| Compound | Symmetry | Case | experiment | Method | Remark | Result |
|---|---|---|---|---|---|---|
| ordered PbS0.625Se0.375 | Cm, #8 | Cm ordered phase, 42% dissimilar pairs | - | PET-OMat-S (machine-learned potential) | - | V/N 28.2 Å³/atom |
| Pd7Al | I4/mmm | - | - | GGA-PBEsol | - | V/N 14.4 Å³/atom |
| Na5InF8 | I-4 | - | - | WC | doubtful: it includes the strain energy of another functional's geometry | E_f -2.65 eV atom⁻¹ |
| CaAg4P2 | R-3m, #166 | - | - | r²SCAN | - | V/N 18.8 Å³/atom |
| C6H8N2O2 | P21/c, #14 | (010) biaxial strain, ε = -2% | - | HSE06+D3 | - | theoretical direct band gap 3.290 eV; E(ε) − E(0) 1.147 meV atom⁻¹; average in-plane stress (tensile positive) -0.703 GPa |
| Ag2Mo2O7 | P-1 | +2% biaxial strain in the (100) plane, other dimensions held | - | r²SCAN | - | E(ε) − E(0) 4.508 meV atom⁻¹; average in-plane stress (tensile positive) 2.533 GPa |
| Co2PtCu | Pmmm | - | - | GGA-PBEsol | - | magnetocrystalline anisotropy K per atom (K > 0 for an easy axis) 0.284 meV atom⁻¹; magnetocrystalline anisotropy energy density (positive for an easy axis) 3.805 MJ/m³; orbital contribution to the magnetic moment of the most magnetic element 0.082 Bohr magnetons; Voigt-Reuss-Hill Poisson ratio ν_VRH 0.304; polycrystalline longitudinal elastic wave velocity v_l 5.240 km/s; speed of sound (shear waves, polycrystal) 2.782 km/s |
| Ag2HgGeS2Se2 | Fmm2, #42 | - | - | MACE-MPA-0+D3(BJ) (machine-learned potential) | without LO-TO splitting | maximum zone-center phonon frequency (no LO-TO splitting) 329 cm⁻¹ |
| WMoIrRh | Pmmm | - | - | r²SCAN | - | density of electronic states g(E) within roughly 0.2 eV on either side of the Fermi level 0.425 states/eV per atom; average Fermi velocity 7.624 10⁵ m/s; Hill shear modulus 180.3 GPa; VRH Young's modulus 456.6 GPa; Voigt-Reuss-Hill Poisson ratio ν_VRH 0.266; polycrystalline longitudinal elastic wave velocity v_l 5.898 km/s |
| MoRuCo | P63/mmc, #194 | uniaxial [1-100] strain of +2.25%, laterally clamped | - | MACE-MPA-0 (machine-learned potential) | - | E(ε) − E(0) 8.646 meV atom⁻¹; stress along the uniaxial loading direction (positive for tension) 8.867 GPa |
| gallium(III) sulfide | R-3m, #166 | at a pressure of 6 GPa | Ga2S3 (Cc) at ambient pressure: volume = 21.34 Å³/atom (294 K, diffraction) | rVV10 | - | V/N 17.7 Å³/atom |
| TiPdNi2Ge2 | P4mm, #99 | - | - | HSE | - | lowest Γ-point phonon frequency excluding acoustic modes (imaginary reported as negative) 76.01 cm⁻¹ |